Calculated properties

1. Ga$_3$AlNAs$_3$ in P3m1, #156: DFT-r2SCAN volume 20 Å³ per atom
2. W2SeS2Te in Cm: r2SCAN+rVV10 electron effective mass 0.43 electron masses
3. K$_2$GaInO$_4$ in P2/m, #10: MACE-MPA-0 (machine-learned potential) lowest optical phonon at the zone centre (negative if imaginary) 90.00 cm⁻¹
4. HfTi$_4$S$_3$Se$_7$ in P3m1, #156, constrained to the HfSn$_4$S$_3$Se$_7$ lattice: HSEsol computed smallest direct gap 0.741 eV
5. C$_2$F$_6$O$_3$ in P$\bar{1}$, #2, pressurized to 6 GPa: HSE06+D3(BJ) (remark: without LO-TO splitting) highest zone-center phonon 1353 cm⁻¹
6. Ca$_4$Al$_3$GaAs$_4$O$_4$ in P1, #1: DFT-HSE06 computed smallest direct gap 2.741 eV, hole mass (harmonic mean over directions) 0.694 m_e
7. Ga2AlN3 in C2221: evGW0@PBEsol computed smallest direct gap 3.921 eV; vs observed: Ga2AlN3 (alloy, P63mc): band gap = 4.09 eV (film, photoluminescence peak)
8. Cs$_2$Ac$_2$SeS$_3$ in Pm, #6, +1.6% [100] uniaxial strain: DFT-r2SCAN energy relative to the unstrained cell 1.510 meV/atom, uniaxial stress, positive in tension 0.843 GPa
9. CdZnSeTe in I2$_1$2$_1$2$_1$, #24: CHGNet 0.3.0+D3(BJ) (machine-learned potential) lowest optical phonon at the zone centre (negative if imaginary) 26.02 cm⁻¹
10. Y$_3$Ru$_2$Ni in P4/mmm, #123: DFT-HSE06 volume 19 Å³ per atom
11. SnSi$_2$ in Imma, #74, pressurized to 1 GPa: mBEEF volume 24 Å³ per atom
12. LaRh2Zn3 in P6/mmm, +1% uniaxial strain along [1-100]: PET-MAD-S 1.6 (machine-learned potential) (remark: without LO-TO splitting) highest zone-center phonon 237 cm⁻¹
13. HfIrCu4 in F-43m: DFT-PBEsol formation energy -0.3 eV per atom
14. ScCoIr$_2$B$_2$ in Cccm, #66, -2% isotropic strain within the (010) plane: DFT-HSE06 computed band gap 0.0 eV
15. ScInZr$_4$N$_6$ in C2/m, #12: DFT-r2SCAN density 6.970 g/cm³, mean distance to the nearest neighbour 2.271 Å, lattice constant a 16.87 Å, lattice constant b 3.243 Å, lattice constant c 5.609 Å, β of the conventional cell 109.1 °
16. Sn2GeSiAs4 in I-42m: BEEF-vdW volume 28 Å³ per atom
17. TiMnRhGe in F-43m, -0.8% biaxial strain in the (001) plane: DFT-HSE06 computed smallest direct gap 1.465 eV, energy relative to the unstrained cell 2.286 meV/atom, mean in-plane stress, positive in tension -3.553 GPa
18. Na2Ga2Se3Te in C2: DFT-PBEsol volume 28 Å³ per atom
19. Cs$_3$Bi$_3$Te$_2$SSe$_3$ in Cm, #8: HISS volume 36 Å³ per atom
20. KAlSbH in R3m, -1% biaxial strain in the (0001) plane: M06-2X computed smallest direct gap 4.589 eV
21. LaRh2B2O in I4/mmm, +1.5% shear strain between [110] and [001]: DFT-PBEsol lowest optical phonon at the zone centre (negative if imaginary) 115.3 cm⁻¹
22. Ca4Ta2O9 in P63/m: MACE-MPA-0 (machine-learned potential) lowest optical phonon at the zone centre (negative if imaginary) -81.75 cm⁻¹
23. Sc$_3$C$_2$ in R$\bar{3}$c, #167: DFT-HSE06 formation energy -0.5 eV per atom
24. BeHg4S4Te in R3m: PET-OMAD-S (machine-learned potential) volume 24 Å³ per atom